Simulation summary

| Crystal | Space group | Case | Functional | Result | expt. |
|---|---|---|---|---|---|
| zinc-blende cobalt mononitride | - | biaxial ε∥ = -1%, (110) plane | v2-sregTM | D(E) averaged from about 0.2 eV below to about 0.2 eV above EF 0.737 states/eV per atom; avg. Fermi velocity vF 4.823 10⁵ m/s | - |
| CoNi₇ | P-6m2 | - | DFT-r2SCAN | cell volume per atom 11 Å^3/atom | - |
| Sr2ZrO2Se2 | I4/mmm | - | DFT (LDA) | static dielectric constant 30 | - |
| Co₂PdCu₂ | C2/m | FM configuration | DFT (LDA) | magnetic moment per atom 0.7 Bohr magnetons per atom | - |
| Cs₂CuAuI₆ | I4/mmm | - | PET-OMAD-S (machine-learned potential) | ΔEf -0.8 eV/atom | - |
| In₄HgS₃ | P2/c | - | PET-OMAD-S (machine-learned potential) | ΔEf -0.4 eV/atom | - |
| SrPbW₂Se₈ | I-4 | - | DFT-PBEsol | harmonic average of the effective mass of holes over crystal directions 0.908 m0 | - |
| InAl₄BP₆ | Cm | - | rMS-RPBEl | cell volume per atom 20 Å^3/atom | - |
| HfTa₄W₅ | P4/mmm | - | DFT-PBEsol | ΔEf 0.0 eV/atom | - |
| PuPt₂ | Fd-3m | - | DFT (LDA) | cell volume per atom 18 Å^3/atom | volume 18.53 Å³/atom (diffraction) |
| γ-TiAl | P4/mmm | +1.5% shear strain between [110] and [001] | DFT (LDA) | D(E) averaged from about 0.2 eV below to about 0.2 eV above EF 0.919 states/eV per atom; avg. Fermi velocity vF 3.652 10⁵ m/s; E_strain 1.348 meV per atom; τ_shear 1.872 GPa | - |
| NiAs-type platinum monobismuthide | P6₃/mmc | - | DFT-r2SCAN | crystallographic density Dx 14.57 g/cm3; average nearest-neighbor distance 2.826 Å; a-axis length 4.383 Å; lattice parameter c 5.536 Å; mean distance d_avg of the 6 nearest atoms from the Bi site 2.884 Å | a = 4.31, c = 5.49 Å (NiAs type) |